Computed values

stannic oxide [P3221] by DFT (PBEsol) => volume 16 Å3/atom; vs expt.: SnO2 (P42/mnm): volume 11.97 Å³/atom (diffraction)
Pb2W [P6222] by DFT (PBE) => volume 23 Å3/atom
SrKCO3F [P-6m2] by SevenNet-0+D3(BJ) (machine-learned potential) => volume 16 Å3/atom; vs expt.: volume 16.07 Å³/atom (293 K, diffraction)
GaYO3 [C2/m] by DFT (PBEsol) => volume 13 Å3/atom
TaHfO4 [P21/c] by DFT-LDA => volume 12 Å3/atom
Zn2MgO3 [P-3m1], (0001) biaxial strain, ε = +4.5% by SevenNet-0 (machine-learned potential) => volume 11 Å3/atom
Sn2HfPb3O9 [Cmmm] by MACE-MPA-0 (machine-learned potential) => volume 14 Å3/atom
platinum diarsenide [Pa-3] by MACE-MPA-0 (machine-learned potential) => volume 18 Å3/atom; vs expt.: volume 17.71 Å³/atom (diffraction)
ordered Hf0.5Ti0.5O2 [P21], uniaxial strain ε = +0.5% along [100] by PET-MAD-S 1.6+D3(BJ) (machine-learned potential) => volume 11 Å3/atom
OsCaO3 [I4/mcm] by DFT (PBE) => volume 12 Å3/atom
CuInTe2 [I-42d], +0.75% biaxial strain in the (110) plane by DFT (PBE) => volume 32 Å3/atom; vs expt.: unstrained CuInTe2 (I-42d): volume 29.33 Å³/atom (diffraction)
NiNbS4 [P-6m2] by PBE+D3(BJ) => volume 18 Å3/atom